First-principles data

Compound  Space group  Case  Method  Remark  Result  expt.
Al  -  -  DFT (LDA)  -  density of states within about 0.4 eV of the Fermi level 0.403 states/eV per atom; Drude plasma energy (mean over directions) 12.58 eV; resistivity times mean free path, ρλ (mean over directions) 4.933 10⁻¹⁶ Ω m²  plasma energy 14.8 eV, product of resistivity and mean free path 7.6 10⁻¹⁶ Ω m² (single crystal, by Fuchs' model, residual resistivity against thickness)
ordered Hf0.75Ti0.25  Pm-3m, cubic  -  RPBE  -  density of states within about 0.4 eV of the Fermi level 1.594 states/eV per atom  -
bcc Ta  -  -  revPBE  -  density of states within about 0.4 eV of the Fermi level 1.262 states/eV per atom  -
YPb3S4  Pm-3m, cubic  -  DFT-PBEsol  doubtful  density of states within about 0.4 eV of the Fermi level 0.391 states/eV per atom  -
RbNa2  P-3m1  -  TPSS  -  density of states within about 0.4 eV of the Fermi level 0.605 states/eV per atom  -
Ti2CN  P4/mmm, tetragonal  -  DFT-PBE  -  density of states within about 0.4 eV of the Fermi level 0.315 states/eV per atom; energy of mixing from TiC and TiN in the Fm-3m structure -38.15 meV/atom  -
fcc Ba  -  -  DFT-PBE  -  density of states within about 0.4 eV of the Fermi level 1.766 states/eV per atom  -
ordered Hf0.5Zr0.5C  P4/mmm, tetragonal  1:1 superlattice  DFT-PBEsol  -  density of states within about 0.4 eV of the Fermi level 0.156 states/eV per atom; Drude plasma energy (mean over directions) 3.250 eV; Drude plasma energy (in the basal plane) 3.251 eV; Drude plasma energy (along c) 3.248 eV; resistivity times mean free path, ρλ (mean over directions) 29.83 10⁻¹⁶ Ω m²; resistivity times mean free path, ρλ (in the basal plane) 30.21 10⁻¹⁶ Ω m²  -
Ru3OsSi4  Im-3m, cubic  -  DFT-PBEsol  -  density of states within about 0.4 eV of the Fermi level 0.153 states/eV per atom; shear modulus (Hill average) 123.9 GPa; Young's modulus (Hill average) 324.9 GPa; highest zone-centre vibration of the computed cell 328.8 cm⁻¹; energy of mixing from OsSi and RuSi in the Pm-3m structure 2.297 meV/atom; Poisson's ratio (Hill average) 0.311  -
Ru2AlSi  P4/mmm, tetragonal  1:1 superlattice  optB86b-vdW  doubtful  density of states within about 0.4 eV of the Fermi level 0.413 states/eV per atom  -
purple gold (AuAl2)  -  -  DFT (r2SCAN)  -  density of states within about 0.4 eV of the Fermi level 0.287 states/eV per atom; Drude plasma energy (mean over directions) 7.700 eV; resistivity times mean free path, ρλ (mean over directions) 10.22 10⁻¹⁶ Ω m²  -
rocksalt ZrC  Fm-3m, cubic  -  DFT (LDA)  -  density of states within about 0.4 eV of the Fermi level 0.165 states/eV per atom  -
NiSbS  P213  -  DFT (LDA)  -  density of states within about 0.4 eV of the Fermi level 0.439 states/eV per atom  -
W  -  -  DFT-PBEsol  -  density of states within about 0.4 eV of the Fermi level 0.456 states/eV per atom; shear modulus (Hill average) 145.9 GPa; Young's modulus (Hill average) 381.3 GPa; elastic constant C11 538.8 GPa; elastic constant C12 223.6 GPa; elastic constant C44 138.6 GPa  shear modulus 160 GPa (isotropic-solid value), Young's modulus 400 GPa (bcc), C11 513 GPa (single crystal), C12 205.8 GPa (single crystal, 293 K, ultrasonic), C44 151 GPa (bcc, single crystal, 298 K)
Cr3W  Fm-3m  -  DFT (LDA)  -  density of states within about 0.4 eV of the Fermi level 0.731 states/eV per atom  -
rocksalt ScN  -  -  DFT-PBEsol  -  density of states within about 0.4 eV of the Fermi level 0.040 states/eV per atom; shear modulus (Hill average) 167.2 GPa; Young's modulus (Hill average) 398.0 GPa; elastic constant C11 429.6 GPa; elastic constant C12 106.5 GPa; elastic constant C44 171.1 GPa  -
ScNi  Pm-3m, cubic  -  DFT (r2SCAN)  -  density of states within about 0.4 eV of the Fermi level 0.647 states/eV per atom  -
Au2Bi  Fd-3m, cubic  -  revPBE  -  density of states within about 0.4 eV of the Fermi level 0.259 states/eV per atom  -
Ge  -  -  GFN1-xTB (tight binding)  -  density of states within about 0.4 eV of the Fermi level 0.061 states/eV per atom  -
MgLu  R-3m  -  rev-vdW-DF2  -  density of states within about 0.4 eV of the Fermi level 0.938 states/eV per atom  -
AlB2-type VB2  P6/mmm, hexagonal  -  DFT-PBEsol  -  density of states within about 0.4 eV of the Fermi level 0.375 states/eV per atom; shear modulus (Hill average) 259.2 GPa; Young's modulus (Hill average) 603.6 GPa; elastic constant C11 714.2 GPa; elastic constant C12 122.2 GPa; elastic constant C13 132.4 GPa  Young's modulus 510 GPa
TiNbC2  P4/mmm, tetragonal  1:1 superlattice  DFT-PBE  -  density of states within about 0.4 eV of the Fermi level 0.321 states/eV per atom; Drude plasma energy (mean over directions) 5.825 eV; Drude plasma energy (in the basal plane) 5.781 eV; Drude plasma energy (along c) 5.913 eV; resistivity times mean free path, ρλ (mean over directions) 9.790 10⁻¹⁶ Ω m²; resistivity times mean free path, ρλ (in the basal plane) 9.859 10⁻¹⁶ Ω m²  -
ordered Zr0.25Ti0.75C  Pm-3m, cubic  -  MS2  -  density of states within about 0.4 eV of the Fermi level 0.142 states/eV per atom  -
SrPb  P4/mmm  -  RPBE  -  density of states within about 0.4 eV of the Fermi level 0.456 states/eV per atom  -
NiGa  R-3m, rhombohedral  -  DFT-PBE  -  density of states within about 0.4 eV of the Fermi level 0.445 states/eV per atom  -
Pt3Ga  I4/mcm, tetragonal  -  DFT-PBEsol  -  density of states within about 0.4 eV of the Fermi level 0.531 states/eV per atom  -
hexagonal NbB2  -  -  DFT (r2SCAN)  doubtful  density of states within about 0.4 eV of the Fermi level 0.314 states/eV per atom  -
LiMg  P4/mmm  1 + 1 superlattice  RPBE  -  density of states within about 0.4 eV of the Fermi level 0.414 states/eV per atom; Drude plasma energy (mean over directions) 6.961 eV; Drude plasma energy (in the basal plane) 6.947 eV; Drude plasma energy (along c) 6.988 eV; resistivity times mean free path, ρλ (mean over directions) 10.01 10⁻¹⁶ Ω m²; resistivity times mean free path, ρλ (in the basal plane) 10.08 10⁻¹⁶ Ω m²  -
B2 TiRu  -  -  revPBE  -  density of states within about 0.4 eV of the Fermi level 0.285 states/eV per atom  -
L12 Pd3Au  Pm-3m, cubic  -  DFT-PBEsol  doubtful  density of states within about 0.4 eV of the Fermi level 1.363 states/eV per atom  -
Li  Fm-3m  -  DFT-PBEsol  -  density of states within about 0.4 eV of the Fermi level 0.476 states/eV per atom; Drude plasma energy (mean over directions) 6.649 eV; resistivity times mean free path, ρλ (mean over directions) 9.365 10⁻¹⁶ Ω m²  Li (Im-3m): plasma energy 6.4 eV (Drude fit to optical data)
HfNbC2  P4/nmm, tetragonal  2:2 superlattice  DFT-PBE  -  density of states within about 0.4 eV of the Fermi level 0.294 states/eV per atom  -